EAM (force field) predicts that Pt<sub>4</sub>Al (I4/m) has a highest zone-centre vibration of the computed cell of 280.1 cm⁻¹. LDA gives SrLa (P4/nmm) a volume of 39.7 Å³ per atom. HSE06 predicts that Sr<sub>2</sub>CuInO<sub>3</sub>S (P4/nmm) (+0.8% biaxial strain in the (001) plane) has a lattice constant a of 4.125 Å, a lattice constant c of 15.43 Å, a density of 5.487 g/cm³, a mean distance to the nearest neighbour of 2.268 Å, a shortest distance from In to its first shell of neighbours of 2.080 Å and a longest distance from In to its first shell of neighbours of 2.093 Å. In experiments on unstrained Sr2CuInO3S (P4/nmm), a = 4.092 Å (powder XRD). PBEsol predicts that Pb2Zn2SSe3 (Pm) has a formation energy of -0.46 eV per atom. HSE06 predicts that Zn3MoO6 (R3) (-2% biaxial strain in the (0001) plane) has a calculated band gap of 3.15 eV. SG4 predicts that Ga4P2AsSb (P3m1) (-1% uniaxial strain along [1-100]) (remark: without LO-TO splitting) has a highest zone-center phonon frequency of 363 cm⁻¹. WC gives SrCaPt<sub>3</sub>Zn (R3m) (at 15 GPa) a volume of 17.0 Å³ per atom. LDA predicts that KBiNb<sub>2</sub>O<sub>6</sub> (P4mm) has a density of states within about 0.2 eV of the Fermi level of 0.365 states/eV per atom.